First-principles data

When Li2VAlO4 (P2/m) is calculated with PBE, the a-axis lattice constant is 5.088 Å, the unit-cell edge length b is 2.844 Å and the lattice parameter c is 5.135 Å.
When Pd2Pt2Si3Ge (Pm) is calculated with MACE-MPA-0 (machine-learned potential), the bulk modulus B is 156 GPa.
We ran LDA on a freestanding sheet of CdI2-type HfS2 (1 layer) and found that its ionization energy is 6.41 eV.
We ran PBE on the rock-salt HfN (001) surface (Fm-3m) (9.1 Å film) and found that its vacuum work function is 2.30 eV. Experiment gives HfN (Fm-3m) a work function of 3.7 eV.
We ran PBE0@PBE on the (001) surface of YNbO4 (P2/c) (5.3 Å film) and found that its calculated band gap is 6.81 eV. Experimentally, bulk YNbO4 (monoclinic fergusonite, C2/c) has a band gap of 4.55 eV (powder, UV-vis diffuse reflectance).
When ordered In0.2Ga0.8Sb (Cm) is calculated with PBE, the a-axis lattice constant is 7.722 Å, the unit-cell edge length b is 4.459 Å and the lattice parameter c is 18.37 Å.
When a neutral Si vacancy defect (4-fold site) in ordered Ge0.5Si2.5N4 (R-3m) (28-atom cell, from the pure elements) is calculated with optB86b-vdW (remark: doubtful: it includes the strain energy of another functional's geometry), the ΔE_f is 10.17 eV.
When a freestanding sheet of ordered W0.5Mo0.5S1.5Se0.5 (Cm) (1 layer) is calculated with rev-vdW-DF2 (remark: doubtful), the ionization energy is 6.08 eV.
When the ordered W0.5Mo0.5 (001) surface (Imma) (9.0 Å film) is calculated with r2SCAN, the vacuum work function is 4.76 eV.
When PbGe3STe2Se (Pm) is calculated with PBE (remark: doubtful: it includes the strain energy of another functional's geometry), the alloy formation enthalpy from the Pm parent compounds PbGe3SSe3 and PbGe3STe3 is -9.260 meV atom⁻¹.
When the BiRuO3 (11-20) surface (R3c) (5.8 Å film) is calculated with RPBE, the DOS within ~0.2 eV of E_F is 0.657 states/eV per atom.
When a (001)-oriented slab of TiCu (about 12 Å thick) is calculated with r2SCAN, the vacuum work function is 4.18 eV.